Calculated properties

1. rhombohedral BiAs3S2Te4 (#160): PET-OMat-S+D3(BJ) (machine-learned potential) (remark: without LO-TO splitting) ω_max(Γ) 235 cm-1
2. w-BN, +3.38% shear strain between [1-100] and [11-20]: r²SCAN (remark: without LO-TO splitting) ω_max(Γ) 1148 cm-1; vs observed: unstrained BN (hexagonal, P63/mmc): highest zone-centre phonon 1370 cm⁻¹ (Lorentz oscillator parameters from literature infrared data)
3. Cl (R-3m): rVV10 (remark: without LO-TO splitting) ω_max(Γ) 471 cm-1; vs observed: Cl (Cmce): highest zone-centre phonon 539 cm⁻¹ (Raman spectroscopy)
4. rhombohedral Li3NbS3Te (#160): r²SCAN (remark: without LO-TO splitting) ω_max(Γ) 477 cm-1
5. orthorhombic HfWVN3 (#44): PET-OMat-S (machine-learned potential) (remark: without LO-TO splitting) ω_max(Γ) 623 cm-1
6. orthorhombic Mg2Pd2Ga (#71): BEEF-vdW (remark: without LO-TO splitting) ω_max(Γ) 288 cm-1
7. monoclinic Mg2Hf2AsP3 (#6), at 1.5 GPa: r²SCAN (remark: without LO-TO splitting) ω_max(Γ) 339 cm-1
8. CrO (P42/mmc): r²SCAN (remark: not the ground state; without LO-TO splitting) ω_max(Γ) 661 cm-1